In the lab, ZnTe (F-43m) shows a volume of 28.22 Å³/atom (diffraction). r2SCAN+rVV10 predicts that zinc blende ZnTe (non-spin-polarized) has a volume of 28.1 Å³ per atom.
r²SCAN gives La3In2 (Immm) a volume of 32.2 Å³ per atom.
r2SCANh predicts that Sr$_{24}$GaSb$_{8}$O$_{3}$(BO$_{3}$)$_{7}$ (P$\bar{6}$m2) has a volume of 21.4 Å³ per atom.
r2SCAN+rVV10 gives Si3C (P-4m2) a volume of 14.6 Å³ per atom.
r²SCAN predicts that La$_{2}$SiAs (Cmcm) has a volume of 28.4 Å³ per atom.
r²SCAN predicts that Zr$_{4}$O$_{5}$N$_{2}$ (I4cm) has a volume of 11.9 Å³ per atom.
r2SCAN+rVV10 gives Li$_{2}$InBi (Fm$\bar{3}$m) a volume of 21.7 Å³ per atom.
Experiment gives PaIr3 (Pm-3m) a volume of 16.57 Å³/atom (diffraction). r2SCAN+rVV10 gives L12 PaIr$_{3}$ a volume of 16.6 Å³ per atom.
r²SCAN gives Ag$_{2}$In$_{2}$SiS$_{6}$ (Cc) a volume of 23.1 Å³ per atom.
HSE06 predicts that SrMg7Al8O8N8 (P1) (no spin) has a volume of 11.5 Å³ per atom.
In the lab, Sr7Nb6O21 (R-3) shows a volume of 13.20 Å³/atom (diffraction). r²SCAN predicts that Sr$_{7}$Nb$_{6}$O$_{21}$ (R$\bar{3}$) has a volume of 13.3 Å³ per atom.
r2SCAN+rVV10 gives Ba$_{3}$Ta$_{4}$O$_{12}$ (Im$\bar{3}$m) a volume of 13.8 Å³ per atom.
r2SCANh predicts that SrHf$_{4}$N$_{6}$ (Cmcm) has a volume of 13.0 Å³ per atom.
r²SCAN gives Zr$_{2}$AlSi$_{2}$ (P4/mbm) a volume of 17.2 Å³ per atom.
r²SCAN gives Ta4Nb3V (P4/mmm) a volume of 17.6 Å³ per atom.
r2SCAN+U predicts that Li$_{2}$Ni$_{3}$SnO$_{8}$ (C2/m) has a volume of 10.2 Å³ per atom.
r²SCAN predicts that TlBiO$_{3}$ (R3c) has a volume of 15.6 Å³ per atom.
r2SCAN+rVV10 gives RhInSb (F-43m) a volume of 21.1 Å³ per atom.
Measurements on K3MnO3 (P21/c) find a volume of 18.13 Å³/atom (diffraction). r2SCAN+U predicts that K$_{3}$MnO$_{3}$ (P2$_{1}$/c) has a volume of 18.1 Å³ per atom.
r²SCAN predicts that LiRh$_{2}$Al (Fm$\bar{3}$m) has a volume of 12.7 Å³ per atom.
r²SCAN predicts that La4Zr3O12 (R-3) has a volume of 13.8 Å³ per atom.
r2SCAN+U predicts that Mg$_{3}$MnO$_{4}$ (Cmmm) has a volume of 9.8 Å³ per atom.
When HfPt (Pm-3m) is measured, the volume is 16.85 Å³/atom (diffraction). r²SCAN predicts that B33 HfPt has a volume of 18.7 Å³ per atom.
r²SCAN gives Nb$_{2}$Cu (I4/mmm) a volume of 16.1 Å³ per atom.
HSE06 predicts that Cd$_{2}$OTe (I$\bar{4}$2d) has a volume of 23.8 Å³ per atom.
r²SCAN gives La6Sn3O2 (C2/m) a volume of 32.8 Å³ per atom.
r²SCAN predicts that Ti$_{4}$As$_{2}$O$_{11}$ (C2/c) has a volume of 12.3 Å³ per atom.
r²SCAN predicts that TiPt$_{3}$Cu$_{2}$ (Cmmm) has a volume of 14.0 Å³ per atom.
r²SCAN gives Hf$_{2}$VAl$_{3}$ (R$\bar{3}$m) a volume of 17.3 Å³ per atom.
r²SCAN gives Sr$_{2}$AgScO$_{4}$ (P4/mmm) a volume of 16.8 Å³ per atom.
r²SCAN predicts that Hf$_{24}$SnSi$_{7}$O$_{64}$ (P$\bar{4}$2m) has a volume of 10.6 Å³ per atom.
r²SCAN gives YIr$_{3}$ (R$\bar{3}$m) a volume of 17.6 Å³ per atom.